Simulation summary

Formula & Symmetry & System & observed & Theory & Remark & Result \\
\hline
alpha-mercury sulfide & - & -3% biaxial strain in the (0001) plane & - & DFT-LDA & - & hole eff. mass (directional harmonic avg.) 0.545 m_e; E(ε) − E(0) 8.104 meV per atom; direction-averaged in-plane stress σ$_{ip}$ (positive for tension) -1.918 GPa \\
GeSi$_{7}$C$_{8}$ & R3m, rhombohedral & +0.8% biaxial strain in the (0001) plane & - & r2SCAN meta-GGA & - & unit-cell edge length a 3.122 Å; lattice constant c 60.73 Å; calculated density 3.550 g/cc; mean nearest-neighbour (NN) spacing 1.893 Å; minimum first-shell distance around Si 1.883 Å; d$_{max}$ from Si to its first coordination shell 1.908 Å \\
chalcopyrite zinc silicon arsenide & I-42d, tetragonal & - & - & DFT-LDA & - & hole eff. mass (directional harmonic avg.) 0.158 m_e \\
W$_{4}$Ag$_{3}$ & Fmm2, orthorhombic & - & - & EAM (force field) & - & frequency of the lowest Γ-point optical mode (negative values denote imaginary frequencies) 11.45 cm⁻¹ \\
HfTi2VO8 & Cm & - & - & LDA+U & - & magnetization M 0.08 μB/atom \\
NiCu & Amm2, orthorhombic & - & - & DFT (PBEsol) & doubtful & DOS near E$_{F}$ (about ±0.4 eV) 0.938 states/eV per atom \\
Y5Mn2Fe8 & I41/a & - & YFe1.6Mn0.4 (alloy, Fd-3m): saturation moment per atom = 0.667 μB (extrapolated to 0 K from 80 K) & DFT (PBE) & - & magnetization M 0.97 μB/atom \\
WMo3S8 & P-6m2 & +1% biaxial strain in the (0001) plane & - & PBE0@PBE & - & theoretical energy band gap 1.89 eV \\
ZrTiCo$_{2}$As$_{2}$ & P-4m2, tetragonal & - & - & r2SCAN+rVV10 & doubtful & conduction-band effective mass 1.93 m_e \\
ZrSiC$_{2}$ & R3m, rhombohedral & +1.2% biaxial strain in the (0001) plane & - & DFT (PBEsol) & - & E(ε) − E(0) 3.536 meV per atom; direction-averaged in-plane stress σ$_{ip}$ (positive for tension) 3.710 GPa \\
KCo$_{2}$SbAs & I4mm, tetragonal & - & - & DFT-LDA & - & cell volume per atom 19.6 Å3/atom \\
Al$_{2}$PAs & R3m, rhombohedral & +1% uniaxial strain along [0001] & - & DFT (PBEsol) & without LO-TO splitting & highest Γ-point phonon frequency 411 cm⁻¹ \\
YAl$_{5}$N$_{6}$ & P3m1, trigonal & +3% biaxial strain in the (11-20) plane & - & DFT (PBE) & - & unit-cell edge length a 3.282 Å; lattice constant c 16.21 Å; calculated density 3.461 g/cc; mean nearest-neighbour (NN) spacing 1.968 Å; minimum first-shell distance around Y 2.141 Å; d$_{max}$ from Y to its first coordination shell 2.418 Å \\
SnGeO$_{4}$ & Pmn2$_{1}$, orthorhombic & +3.38% shear strain between [001] and [100] & - & DFT (PBE) & doubtful: the differences between the cells may be largely numerical noise or rounding & conduction-band effective mass 0.17 m_e \\
CaMgGe & F-43m & - & - & DFT (PBEsol) & - & Poisson's ratio (Voigt–Reuss–Hill average) 0.218; polycrystalline longitudinal elastic wave velocity v$_{l}$ 5.338 km/s; transverse elastic wave velocity in the polycrystal 3.205 km/s; θ$_{D}$ from elastic constants 360.0 K \\
ZrTi$_{3}$O$_{8}$ & C222, orthorhombic & -1.6% uniaxial strain along [001] & - & rigid-ion Morse (force field) & - & cell volume per atom 12.1 Å3/atom \\
copper indium oxide (CuInO$_{2}$) & P4mm, tetragonal & at 12 GPa & - & PBE+D3(BJ) & - & DOS near E$_{F}$ (about ±0.2 eV) 0.258 states/eV per atom; average v$_{F}$ 6.204 10⁵ m/s \\
ScAlO3 & C2/m & +1.6% biaxial strain in the (001) plane, other dimensions held & - & DFT (PBEsol) & - & E(ε) − E(0) 6.425 meV per atom; direction-averaged in-plane stress σ$_{ip}$ (positive for tension) 5.948 GPa \\
gallium selenide (GaSe) & C2/m, monoclinic & - & GaSe (ε, P-6m2): highest zone-centre phonon = 308.6 cm⁻¹ (298 K, A1' mode, Raman) & PET-MAD-S 1.6+D3(BJ) (machine-learned potential) & without LO-TO splitting & highest Γ-point phonon frequency 312 cm⁻¹ \\
antiperovskite Sc3BIn & Pm-3m & - & a = 4.56 Å (diffraction) & DFT (PBEsol) & - & calculated density 4.335 g/cc; mean nearest-neighbour (NN) spacing 2.511 Å; unit-cell edge length a 4.638 Å; average of the 12 shortest interatomic distances from the In site 3.280 Å \\
TiAlN & I-4m2, tetragonal & - & - & DFT (PBE) & - & cell volume per atom 12.0 Å3/atom \\
MnFePdNi$_{5}$ & Amm2, orthorhombic & - & - & DFT (PBE) & - & DOS near E$_{F}$ (about ±0.2 eV) 0.707 states/eV per atom; spin polarisation near the Fermi level -45.95 %; largest on-site spin moment 3.452 Bohr magnetons \\
KAgI2 & P-3m1 & - & - & DFT-LDA & - & frequency of the lowest Γ-point optical mode (negative values denote imaginary frequencies) 63.38 cm⁻¹ \\
Zn$_{2}$HgS$_{2}$Te & P3m1, trigonal & - & - & r2SCAN meta-GGA & - & cell volume per atom 24.3 Å3/atom \\
RuSi$_{2}$ & Fm-3m, cubic & - & - & AM05 & - & cell volume per atom 14.9 Å3/atom \\
Ge$_{4}$S$_{2}$SeTe & Pmmm, orthorhombic & - & - & DFT-LDA & - & cell volume per atom 21.0 Å3/atom \\
LiMg2Ag & Fm-3m & +0.75% uniaxial strain along [111] & - & MACE-MPA-0 (machine-learned potential) & - & E(ε) − E(0) 0.276 meV per atom; longitudinal stress in uniaxial tension (+) or compression (−) 0.629 GPa \\
Ta$_{5}$P$_{6}$ & P6$_{3}$/mcm, hexagonal & - & - & PET-OMAD-S (machine-learned potential) & without LO-TO splitting & highest Γ-point phonon frequency 423 cm⁻¹ \\
LiCoF$_{4}$ & P2$_{1}$/c, monoclinic & - & ordered moment = 3.62 μB (for Co, at 2 K, by neutron diffraction, on a powder) & PBEsol+U & not the ground state & largest on-site spin moment 3.303 Bohr magnetons \\
MnFe$_{2}$Ni$_{2}$ & P4/mmm, tetragonal & - & - & MEAM (force field) & - & Voigt–Reuss–Hill shear modulus 59.68 GPa; Young's modulus E in the Hill approximation 160.1 GPa; elastic stiffness constant C$_{11}$ 293.5 GPa; elastic stiffness constant C$_{12}$ 84.97 GPa; elastic stiffness constant C$_{13}$ 125.7 GPa; elastic stiffness constant C$_{33}$ 255.1 GPa \\
Mg2SiO4 & Fd-3m & +3.6% shear strain between [001] and [110] & unstrained Mg2SiO4 (Fd-3m): highest zone-centre phonon = 834 cm⁻¹ (Raman) & rigid-ion Morse (force field) & without LO-TO splitting & highest Γ-point phonon frequency 883 cm⁻¹ \\
VCr$_{2}$AlO$_{6}$ & R3, rhombohedral & -2% biaxial strain in the (0001) plane & - & DFT (PBE) & not the ground state & magnetization M 0.80 μB/atom \\